Computed values

| Compound | Space group | Case | Method | Formation energy [eV/atom] | experiment |
|---|---|---|---|---|---|
| Ta3Ge2 | P4/mbm | - | DFT (PBEsol) | -0.3 | - |
| Ta₂₄W₇Sb | Fmmm | - | r2SCAN meta-GGA | -0.1 | - |
| Hf₃Te | P4/nmm | - | r2SCAN+rVV10 | -0.4 | - |
| Bi₂O₂Te | I4/mmm | - | r2SCAN+rVV10 | -1.0 | - |
| PdPS | P1 | ISPIN = 1 | HSE06+D3 | -0.5 | - |
| La₈Ti₈Sb₇PO₄₈ | P312 | - | HSEsol | -2.8 | - |
| Sr₃LaNb₃O₁₂ | R3 | - | r2SCAN meta-GGA | -3.3 | - |
| Bi₇GaV₂₄O₇₂ | C2 | - | r2SCAN meta-GGA | -2.3 | - |
| ZrCl | Fm3̄m | ISPIN = 1 | r2SCAN meta-GGA | -0.4 | ZrCl (R-3m): formation enthalpy -63 kcal/mol (single crystal, 298.15 K) |
| Co₄Ga₃Sn | R3̄m | - | r2SCAN meta-GGA | 0.0 | - |
| L10 CuAu | P4/mmm | - | r2SCAN+rVV10 | -0.1 | formation enthalpy -18 kJ/mol (at 320 K, by liquid tin solution calorimetry) |
| LaW4O12 | Im-3m | - | r2SCAN+U | -2.4 | - |
| FeSi-type AuBe | - | - | r2SCAN meta-GGA | -0.1 | - |
| PuPdAl | Imma | - | r2SCAN meta-GGA | -0.7 | - |
| Na3CrF6 | P21/c | - | r2SCAN meta-GGA | -3.1 | - |
| BiInS₃ | Cmc2₁ | - | r2SCAN+rVV10 | -0.6 | - |
| Hf₄C₃N | R3̄m | - | r2SCAN meta-GGA | -1.4 | - |
| Ba₃Al₂O₆ | I4/mmm | - | r2SCAN meta-GGA | -3.0 | Ba3Al2O6 (Pa-3): formation enthalpy -845.58 kcal/mol (298 K) |
| Zn2AlO2N | Cmc21 | - | r2SCAN meta-GGA | -1.7 | - |
| Sc₂Zr₃N₄ | Immm | - | r2SCAN meta-GGA | -1.8 | - |
| Zn₄BeS₅ | I4̄m2 | - | HSE06 hybrid DFT | -1.0 | - |
| Zr6C2O | Pnnm | - | r2SCAN meta-GGA | -1.1 | - |
| Sr₂OF₂ | P4₂/mcm | - | r2SCAN+rVV10 | -3.5 | - |
| V₁₃Cr₃ | Amm2 | - | r2SCAN meta-GGA | 0.0 | - |